crystal	symmetry	case	expt.	functional	remark	result
intermetallic MnFe3	C2/m	-0.75% uniaxial strain parallel to [100]	-	LDA	-	volume 9.7 Å^3/atom
ScGe2SbS5	-	sheet	-	GLLB-SC	-	computed lowest direct band-gap energy E_dir 1.436 eV
cubic SrHfO3	Pm-3m	-	SrHfO3 (Pnma): band gap 6.1 eV (film, spectroscopic ellipsometry)	GW (G₀W₀@LDA)	-	computed lowest direct band-gap energy E_dir 6.061 eV
MgZn2Se3	P3m1	on the lattice of MgZn2S3	-	mBJ	-	computed energy band gap 3.49 eV
ruthenium platinum nickel silicide Ru6PtNiSi4	Pm	-	-	PET-OMat-S (machine-learned potential)	-	volume 13.2 Å^3/atom
titanium nitride TiN	I4/mmm	-	-	PBE+D3(BJ)	-	average DOS within approximately ±0.2 eV of the Fermi level 0.583 states/eV per atom; average band velocity magnitude at EF 3.828 10⁵ m/s; electron spin polarization in an energy window around EF -1.99 %; maximum atom-resolved spin moment 0.123 Bohr magnetons
PtGe2Te3	Immm	-	-	PBEsol	-	computed energy band gap 0.00 eV
nickel mercury fluoride NiHgF3	Pm-3m	-	-	r2SCAN	-	magnetic moment per atom 0.50 μB per atom
zinc cadmium tin oxide Zn2Cd3Sn3O8	P4mm	at p = 2 GPa	-	PBE+D3(BJ)	-	volume 14.8 Å^3/atom
sodium tantalum niobium oxide Na3TaNb2O9	Cm	-	-	PBEsol	doubtful	orientationally averaged effective hole mass (harmonic average) 1.624 m_0
demicheleite-(Br) (BiSBr)	-	+3.6% uniaxial strain parallel to [010]	BiSBr (Pnma): smallest direct gap 2.03 eV (film, photothermal deflection spectroscopy)	HSE06@PBE	-	computed lowest direct band-gap energy E_dir 2.683 eV
yttrium bismuth indium oxide YBiIn2O6	P-3m1	-	-	SevenNet-l3i5 (machine-learned potential)	-	elastic stiffness constant C44 57.76 GPa; Poisson's ratio νH in the Hill approximation 0.335; polycrystalline P-wave velocity 5.355 km s⁻¹; isotropic aggregate VS 2.669 km s⁻¹; Debye temperature from elastic wave velocities 360.1 K
intermetallic CaPt5	P6/mmm	-2% biaxial strain parallel to (11-20)	-	PBEsol	-	average DOS within approximately ±0.2 eV of the Fermi level 0.545 states/eV per atom; elastic strain energy 16.32 meV per atom; average in-plane stress (tensile positive) -7.178 GPa
sodium lithium manganese oxide NaLiMn2O4	P2/m	-	-	PBE	-	crystallographic density Dx 4.022 g/cm^3; average nearest-neighbor distance 2.020 angstrom; length of lattice vector a 5.673 angstrom; unit-cell parameter b 2.860 angstrom; length of lattice vector c 5.708 angstrom; ∠(a, c) of the conventional cell 114.7 deg
HfTi3Se8	Cmmm	-	-	vdW-DF2	doubtful	average DOS within approximately ±0.4 eV of the Fermi level 0.627 states/eV per atom; electron spin polarization in an energy window around EF 54.71 %
strontium hafnium titanium oxide Sr2HfTiO6	Pmm2	-	-	PBEsol	-	volume 13.0 Å^3/atom